compound; symmetry; case; functional; result; lab value
monoclinic Zn(OCN)2; C2/m, monoclinic; -; rev-vdW-DF2; theoretical density 2.86 g/cc; -
rhombohedral Cs3Pb4O6; R3, rhombohedral; -; r2SCAN meta-GGA; "theoretical density 5.65 g/cc; energy relative to competing phases 123 meV/atom; cohesive energy Ec 3.56 eV atom⁻¹; electronic density of states at the Fermi level N(EF) 0.14 per eV per atom"; -
monoclinic Na3ICl2; C2/c, monoclinic; -; DFT (PBE); magnetic moment 0.00 μ_B/atom; -
RbAg2PS4; I-42m; -; HSEsol; "calculated direct band gap 2.80 eV; theoretical density 4.23 g/cc; energy relative to competing phases -9 meV/atom"; -
Sb4Te3; R-3m; -; r2SCAN+rVV10; E_f -0.09 eV atom⁻¹; -
orthorhombic MnFeAs; Pnma, orthorhombic; -; DFT (PBE); calculated bandgap energy 0.00 eV; -
tetragonal MnCoP; P4/nmm, tetragonal; -; r2SCAN meta-GGA; magnetic moment 0.00 μ_B/atom; MnCoP (Pnma): saturation moment per atom = 1 μB (approximate)
orthorhombic Sr4Ca2Au2Pb; Immm, orthorhombic; -; r2SCAN meta-GGA; magnetic moment 0.00 μ_B/atom; -
tetragonal Au4Al; P-42_1c, tetragonal; -; r2SCAN meta-GGA; V/N 17.5 A^3/atom; Au4Al (P213): volume = 16.59 Å³/atom (diffraction)
chalcopyrite ZnSnAs2; -; -; HSE06 hybrid DFT; calculated bandgap energy 0.70 eV; band gap = 0.59 eV (single crystal)
monoclinic Li2MgTi2O6; C2/m, monoclinic; -; r2SCAN meta-GGA; magnetic moment 0.00 μ_B/atom; -
rhombohedral V2FeB7; R-3m, rhombohedral; -; r2SCAN meta-GGA; V/N 7.6 A^3/atom; -
Rb3YO3; C2/m; -; r2SCAN+rVV10; "theoretical density 4.01 g/cc; energy relative to competing phases 83 meV/atom; cohesive energy Ec 4.32 eV atom⁻¹"; -
CdI2-type MnO2; -; transition: Curie; r2SCAN+U fit to orders, mean field; Curie temperature TC in the mean-field approximation (energy-mapping method) 150 K; -
orthorhombic La6Ir2Al; Immm, orthorhombic; -; r2SCAN meta-GGA; V/N 30.0 A^3/atom; -
tetragonal K2BaSnSe4; I-42d, tetragonal; -; DFT (PBE); magnetic moment 0.00 μ_B/atom; -
tetragonal MgZrIn2; I4/mmm, tetragonal; -; r2SCAN meta-GGA; E_f -0.28 eV atom⁻¹; -
cubic Sb2S3; I-43d, cubic; -; r2SCAN meta-GGA; E_f -0.23 eV atom⁻¹; Sb2S3 (Pnma): formation enthalpy = -35.7 kcal/mol (291 K)
γ-LiFeO2; I4_1/amd, tetragonal; double counting: following, kelvin: 600; PBEsol+DMFT at 600 K, paramagnetic; "DMFT spectral gap in the paramagnetic state 3.3 eV; DMFT long-time local moment along one axis in the paramagnetic state, maximum over sites 4.7 μB; largest equal-time local moment along one axis in DMFT 4.72 μB"; -
tetragonal CaFe2AsP; P4/mmm, tetragonal; -; DFT (PBEsol); "theoretical density 5.78 g/cc; electronic density of states at the Fermi level N(EF) 0.44 per eV per atom"; -
triclinic CsNbO3; P-1, triclinic; -; r2SCAN meta-GGA; V/N 18.9 A^3/atom; CsNbO3 (P21/c): volume = 18.67 Å³/atom (diffraction)
tetragonal Sr2Mn2AsF5; I4mm, tetragonal; -; r2SCAN+U; "maximum magnetic moment on an individual atom 3.99 μB; spontaneous magnetization 0.00 T; energetic preference for ferromagnetism over the lowest-lying alternative ordering -94 meV per magnetic atom"; -
triclinic S2O7I3Cl3; P1, triclinic; -; PBE+D3; theoretical density 3.09 g/cc; -
rhombohedral Ba3La2Sb2Se3; R3m, rhombohedral; -; HSE06 hybrid DFT; magnetic moment 0.00 μ_B/atom; -
rhombohedral CaIr2O4; R-3m, rhombohedral; -; r2SCAN+rVV10; V/N 11.2 A^3/atom; -
hexagonal Y2Co3In; P6_3/mmc, hexagonal; spin polarization neglected; r2SCAN meta-GGA; V/N 17.1 A^3/atom; -
L12 Fe3Ga; -; -; r2SCAN meta-GGA; E_f -0.13 eV atom⁻¹; -
α-Mg2C3; -; -; r2SCAN meta-GGA; "theoretical density 2.24 g/cc; energy relative to competing phases 59 meV/atom; cohesive energy Ec 5.19 eV atom⁻¹"; density = 2.204 g/cm³ (X-ray)
monoclinic CsCuCl3; P2_1/c, monoclinic; -; r2SCAN+rVV10; "theoretical density 3.63 g/cc; energy relative to competing phases 38 meV/atom; cohesive energy Ec 3.21 eV atom⁻¹"; -
hexagonal Li2MnF6; P6_222, hexagonal; -; r2SCAN meta-GGA; V/N 24.5 A^3/atom; Li2MnF6 (P-3m1): volume = 10.44 Å³/atom (diffraction)
orthorhombic CoO; Cmc2_1, orthorhombic; -; r2SCAN+U; "theoretical density 5.24 g/cc; energy relative to competing phases 6 meV/atom"; CoO (fcc, Fm-3m): density = 6.45 g/cm³
monoclinic Rb2ZnBr4; P2_1/m, monoclinic; -; HSE06 hybrid DFT; calculated bandgap energy 4.92 eV; -